First-principles data

HSEsol predicts that a neutral Mo vacancy (next to 8 Mo) in TaMo2 in P4/mmm (24 atoms per supercell) has a N(E) within ~0.4 eV of E_F of 0.543 states/eV per atom.
HSE gives a Se-on-P substitution (site 2 of 5) in In4Ga2P5As in Cm (1 in every 15 substituted) (remark: doubtful) a substitution energy of 0.64 eV.
r²SCAN+SOC predicts that HfCuSi2 in P4/nmm has a N(E) within ~0.2 eV of E_F of 0.373 states/eV per atom.
r²SCAN predicts that Ru2Co2NiSi10 in C2/m has a lattice parameter a of 12.20 Å, a b of 5.281 Å, a unit-cell edge length c of 8.406 Å, a ρ_calc of 5.450 g/cm³, an avg. NN distance r_NN of 2.287 Å and an angle β between the conventional lattice vectors a and c of 132.1 deg.
HSE predicts that Sc3IrGa5 in P-62m (remark: doubtful: it includes the strain energy of another functional's geometry) has an E_form of -0.85 eV per atom.
HSE06+D3(BJ) predicts that a sheet of NbMo2Se4Te2 in Cm (2 layers) has a N(E) within ~0.2 eV of E_F of 0.441 states/eV per atom.
GGA-PBEsol predicts that K2OsBr6 in Fm-3m has a reflectivity at 589 nm of 9.992 %, a refractive index n (λ = 589 nm) of 1.859, a k at 589 nm of 0.296, a refractive index n (λ = 193 nm) of 1.977 and a k at 193 nm of 0.756.
Measurements on undoped Sr2SnO4 (Cmce) find an optical gap of 4.6 eV (roughly, at an unstated temperature, by optical absorption). HSE predicts that an Ir-on-Sr substitution in Sr2SnO4 (strontium orthostannate) in P42/ncm (1 in every 8 substituted) (remark: doubtful) has a calculated widest DOS gap near the Fermi level E_F of 1.855 eV.
PET-MAD-S 1.6 (machine-learned potential) gives Rb2WClI2Br3 in Fmm2 an E_form of -1.23 eV per atom.
HSE predicts that the (100) surface of CsTl2NbTe4 in I-42m (16.4 Å film) has a calculated bandgap energy of 1.91 eV.
GGA-PBEsol gives Pt3Cu(110) in P4/mmm (film 7.7 angstroms in thickness) an E_surf of 2.18 J/m^2.
r²SCAN+D3(BJ) predicts that a neutral S vacancy in TiMoS2Te2 in P-6m2 (24-atom cell) has a mean outward NN displacement Δr around the defect of 0.297 Å and a maximum change in position of a host atom of 1.399 Å.
r²SCAN gives Ta2Ru3IrAl2(110) in P4mm (film 4.3 angstroms in thickness) an E_surf of 2.32 J/m^2.
PET-MAD-S 1.6 (machine-learned potential) predicts that Mg2PdAl in P63/mmc has an E_form of -0.50 eV per atom.
PBEsol+D3 predicts that a N-on-O substitution in KAlC2O6 in R-3 (N doping level: 16.7%) has a calculated E_LUMO − E_HOMO of 1.183 eV.
HSE predicts that HfSc2Pt2Ag3 in Amm2 has a bulk modulus B_0 of 109 GPa.